Calculated properties

GGA-PBEsol run on InS (indium monosulfide), isolated sheet, on the lattice of InSe finished: computed smallest direct gap = 1.794 eV
GGA-PBE run on L12-ordered Fe3Au finished: softest optical mode frequency at q = 0 (negative if unstable) = 124.7 1/cm
r²SCAN run on ordered Ta0.5Nb0.5Ga3 (No. 123) finished: E_f = -0.28 eV per atom
GGA-PBEsol run on Cu7Ni (No. 225), -1.6% biaxial strain in the (001) plane finished: density of states within about 0.2 eV of the Fermi energy = 0.325 states/eV per atom, E_strain = 3.276 meV atom⁻¹, mean in-plane normal stress in the tension-positive convention = -3.009 GPa
PW91 run on γ-Nb4N3 (I4/mmm) finished: density of states within about 0.2 eV of the Fermi energy = 0.397 states/eV per atom
GGA-PBEsol run on WSiC2 (No. 115) finished: volume per atom = 11.7 Å^3/atom
DFT-LDA run on PtNiSi (No. 216) finished: softest optical mode frequency at q = 0 (negative if unstable) = 195.8 1/cm
GGA-PBEsol run on Al2CoCu (P4/mmm), +0.8% uniaxial strain along [110] finished: length of lattice vector a = 2.855 Å, lattice parameter c = 5.932 Å, mass per unit volume = 6.060 g cm⁻³, nearest-neighbor distance averaged over all atoms = 2.475 Å, shortest Co–neighbor distance in the first coordination shell = 2.448 Å, longest Co–neighbour distance in the first coordination sphere = 2.458 Å
PET-MAD-S 1.6 (machine-learned potential) run on TiNb5W2C4 (No. 6) finished: volume per atom = 13.5 Å^3/atom
GGA-PBE run on MnO2 (manganese dioxide) (No. 102), -1% biaxial strain in the (001) plane finished: effective mass of electrons = 1.30 m_0
GGA-PBE run on Cs3NbO8 (No. 121), on the lattice of Rb3NbO8 finished: nearest-neighbor distance averaged over all atoms = 1.892 Å, d_avg (Cs site to first-shell neighbours) = 3.121 Å
rev-vdW-DF2 run on κ-Co3AlC finished: softest optical mode frequency at q = 0 (negative if unstable) = 178.3 1/cm
GGA-PBE run on stishovite (silica) (No. 136), at 6 GPa finished: length of lattice vector a = 4.196 Å, lattice parameter c = 2.683 Å, mass per unit volume = 4.224 g cm⁻³, nearest-neighbor distance averaged over all atoms = 1.768 Å, shortest Si–neighbor distance in the first coordination shell = 1.768 Å, longest Si–neighbour distance in the first coordination sphere = 1.815 Å [measured: SiO2 (P42/mnm) at ambient pressure: a = 4.18, c = 2.667 Å (diffraction); SiO2 (stishovite, P42/mnm) at ambient pressure: density = 4.3 g/cm³ (approximate value)]
r²SCAN run on L12 PtNi3 finished: volume per atom = 11.9 Å^3/atom
HSEsol run on Sr2ZrHfO6 (Amm2) finished: computed smallest direct gap = 5.448 eV
r²SCAN run on CrMnTe2 (No. 44) (remark: doubtful: it includes the strain energy of another functional's geometry) finished: E_f = -0.39 eV per atom
PET-OMat-S (machine-learned potential) run on Al2CS (No. 156) finished: E_f = -0.47 eV per atom
r²SCAN run on MgAg2 (Cmcm) (remark: doubtful: it includes the strain energy of another functional's geometry) finished: ΔE (vs. Fd-3m phase) = -96.52 meV atom⁻¹
SCAN run on ordered ScGa0.5Al0.5O3 (No. 187) finished: effective mass of electrons = 0.58 m_0
MACE-MPA-0 (machine-learned potential) run on rutile titanium dioxide, +4.5% shear strain between [100] and [001] finished: E_strain = 7.354 meV atom⁻¹, shear stress component = 4.902 GPa
GGA-PBEsol run on TiAu2 (I4/mmm), -0.8% biaxial strain in the (001) plane finished: density of states within about 0.2 eV of the Fermi energy = 0.608 states/eV per atom, avg. Fermi velocity vF = 2.142 10⁵ m/s, degree of spin polarisation around EF = 30.61 %, largest atomic spin magnetic moment = 0.242 μB, E_strain = 1.953 meV atom⁻¹, mean in-plane normal stress in the tension-positive convention = -2.203 GPa
GGA-PBEsol run on β-Si3N4 (P63/m), -2.4% biaxial strain in the (0001) plane, other dimensions held finished: nearest-neighbor distance averaged over all atoms = 1.706 Å, shortest N–neighbor distance in the first coordination shell = 1.701 Å, longest N–neighbour distance in the first coordination sphere = 1.719 Å
GGA-PBEsol run on Pb3Zr2Te7 (I4/mmm) finished: density of states within about 0.4 eV of the Fermi energy = 0.400 states/eV per atom
PET-MAD-S 1.6 (machine-learned potential) run on Cd2HfGeO6 (No. 146) finished: elastic modulus C44 = 39.17 GPa, ν (Hill average) = 0.347, vL (polycrystal) = 5.481 km/s, S-wave velocity of the polycrystalline material = 2.655 km/s, elastic-constant Debye temperature TD = 386.3 K